Simulation summary

r2SCAN meta-GGA predicts that CePd6Bi (I4mm) has a heat of formation of -0.53 eV/atom. r2SCAN meta-GGA predicts that LiInO2 (lithium indium oxide) (I4_1/amd, no. 141) has a theoretical density of 5.86 g/cc, an E_hull (compound itself excluded from the hull) of -42 meV atom⁻¹ and an E_coh of 4.36 eV/atom. As measured, UBi2 (P4/nmm) has a band gap of 0 eV (a metal, no gap). r2SCAN+rVV10 gives the U-Bi compound UBi2 (P4/nmm, no. 129) a theoretical bandgap of 0.00 eV. r2SCAN meta-GGA gives Ag2CuF4 (silver copper fluoride) (Cmce, no. 64) a mean atomic volume of 13.1 Å3/atom.